Calculated properties

At the SevenNet-0+D3(BJ) (machine-learned potential) level, ScGaAlInO₆ [R3, no. 146] (ε_[0001] = +0.75%, uniaxial) shows an energy relative to the unstrained cell of 0.401 meV/atom and a uniaxial stress, positive in tension of 1.560 GPa.
At the PBE+U level, Ag4FeNi3O8 [C2/m] shows a net magnetic moment of 0.20 μB per atom.
According to SevenNet-0 (machine-learned potential), hexagonal close-packed iridium ((0001) biaxial strain, ε = -3%) has an energy relative to the unstrained cell of 34.23 meV/atom and a mean in-plane stress, positive in tension of -14.15 GPa.
At the DFT-PBE level, BaHfH6 [R-3m] (at 1.5 GPa) shows a lattice constant a of 3.579 Å, a lattice constant c of 19.57 Å, a density of 7.384 g/cm³, a mean distance to the nearest neighbour of 2.033 Å, a shortest distance from Hf to its first shell of neighbours of 1.956 Å and a longest distance from Hf to its first shell of neighbours of 2.168 Å.
Experimentally, Sb2SeTe2 (R-3m) has a = 4.188, c = 29.937 Å (tetradymite type). At the PBE+D3(BJ) level, tetradymite-type Sb₂SeTe₂ [R-3m, no. 166] shows a lattice constant a of 4.188 Å, a lattice constant c of 29.31 Å, a density of 6.465 g/cm³, a mean distance to the nearest neighbour of 2.987 Å, a shortest distance from Se to its first shell of neighbours of 2.994 Å and a longest distance from Se to its first shell of neighbours of 2.994 Å.
According to PET-MAD-S 1.6 (machine-learned potential), IrWO₅ [Amm2, no. 38] (ε_[010] = +2%, uniaxial) has an energy relative to the unstrained cell of 5.420 meV/atom and a uniaxial stress, positive in tension of 6.585 GPa.
At the PBE+U level, Na₃Fe₂NiO₆ [C2/m, no. 12] shows a largest spin moment on one atom of 4.190 μB.
At the DFT-PBE level, In₂AlP₂As [P3m1, no. 156] ((0001) biaxial strain, ε = -3%) shows a lattice constant a of 4.037 Å, a lattice constant c of 10.35 Å, a density of 4.476 g/cm³, a mean distance to the nearest neighbour of 2.463 Å, a shortest distance from P to its first shell of neighbours of 2.369 Å and a longest distance from P to its first shell of neighbours of 2.559 Å.
At the DFT (LDA) level, GaSb [P4/mmm] shows a density of states within about 0.2 eV of the Fermi level of 0.462 states/eV per atom.
At the DFT-r2SCAN level, Nb₅N₆ [P6₃/mcm, no. 193] ((11-20) biaxial strain, ε = +2%) shows an energy relative to the unstrained cell of 15.01 meV/atom and a mean in-plane stress, positive in tension of 10.75 GPa.
According to GFN1-xTB (tight binding), Ag₂I₃ [R-3c, no. 167] (under 1.5 GPa pressure) has a volume of 31.4 Å³ per atom.
According to DFT-PBEsol, Pt₂PdNiSi₄ [Pm, no. 6] ((001) biaxial strain, ε = -1.5%) has a density of states within about 0.2 eV of the Fermi level of 0.277 states/eV per atom, an energy relative to the unstrained cell of 5.859 meV/atom and a mean in-plane stress, positive in tension of -4.373 GPa.
According to DFT-PBEsol, InGaAsSb [Pmm2, no. 25] has a bulk modulus of 53 GPa.
According to PET-OMAD-S (machine-learned potential), HfSiC₂ [R3m, no. 160] (remark: without LO-TO splitting) has a highest zone-center phonon frequency of 771 cm⁻¹.
At the DFT-PBEsol level, TiW [Cmmm, no. 65] (+3.6% [010]/[100] shear strain) shows a density of states within about 0.2 eV of the Fermi level of 1.350 states/eV per atom, a mean Fermi velocity of 4.132 10⁵ m/s, an energy relative to the unstrained cell of 4.919 meV/atom and a shear stress of 2.826 GPa.
At the DFT-r2SCAN level, Cu₆Al₅ [C2/c, no. 15] shows a calculated band gap of 0.00 eV.
According to DFT-PBE, a sheet of MnFeBr4 (+4% uniaxial strain in its plane, at right angles to a shortest lattice vector) has a net magnetic moment of 1.50 μB per atom.
According to DFT-PBEsol, cubic europium titanate ((001) biaxial strain, ε = +1%) (remark: doubtful) has a density of states within about 0.2 eV of the Fermi level of 0.762 states/eV per atom and a spin polarisation near the Fermi level of 74.01 %.
According to optB88-vdW, CuS [P42/mmc] has a density of states within about 0.2 eV of the Fermi level of 0.406 states/eV per atom and a mean Fermi velocity of 5.967 10⁵ m/s.
At the DFT-PBEsol level, Pd₄GeSi [P-6m2, no. 187] (with the lattice vectors of Ni₄GeSi) shows a density of states within about 0.2 eV of the Fermi level of 0.328 states/eV per atom.
At the SevenNet-0 (machine-learned potential) level, TaW₂MoP₄ [Pmm2, no. 25] (uniaxial strain ∥ [100]: +3%, transverse dimensions constant) shows an energy relative to the unstrained cell of 9.555 meV/atom and a uniaxial stress, positive in tension of 6.612 GPa.
At the PBE0 level, Ge2ZrTiO6 [Pmm2] shows a calculated smallest direct gap of 4.006 eV.
At the PET-OMat-S (machine-learned potential) level, FeB-type TiSi [Pnma] shows a volume of 15.5 Å³ per atom.
At the DFT-PBE level, cubic SrNbO₃ shows a lowest optical phonon at the zone centre (negative if imaginary) of 85.63 cm⁻¹.
According to PET-OMat-S (machine-learned potential), Ge₃SiC [R3m, no. 160] (ε_[0001] = -1%, uniaxial) has a volume of 18.2 Å³ per atom.
According to DFT-r2SCAN, TaNb₂WO₈ [P-1, no. 2] (ε_[010] = -3%, uniaxial) has a density of states within about 0.4 eV of the Fermi level of 0.387 states/eV per atom, an energy relative to the unstrained cell of 11.32 meV/atom and a uniaxial stress, positive in tension of -11.14 GPa.
When unstrained In6Se7 (P21/m) is measured, the smallest direct gap is 0.81 eV (20 K, microthermoreflectance). According to DFT-r2SCAN, In₆Se₇ [P2₁/m, no. 11] (ε_[100] = -1%, uniaxial) (remark: doubtful: the gap is so narrow that the bands may be crossed or inverted) has a calculated smallest direct gap of 0.134 eV.
According to DFT (LDA), a freestanding sheet of Sb₂Se₂Te (under an in-plane biaxial strain of +1.6%) has a hole mass (harmonic mean over directions) of 0.477 m_e, an energy relative to the unstrained cell of 3.950 meV/atom and a mean in-plane stress, positive in tension of 1.406 N/m.
At the DFT (LDA) level, WTi4C5 [R-3m] shows a calculated band gap of 0.00 eV.
At the HSE06@PBE level, a freestanding sheet of Zn₂NBr (under an in-plane biaxial strain of +2%) shows a calculated smallest direct gap of 1.766 eV.
Experimentally, LaSi (Pnma) has a volume of 25.16 Å³/atom (diffraction). According to MACE-MPA-0 (machine-learned potential), FeB-type lanthanum monosilicide has a volume of 25.2 Å³ per atom.
At the DFT-PBE level, Ta₂NbN₃ [P-6m2, no. 187] shows a formation energy of -1.15 eV per atom.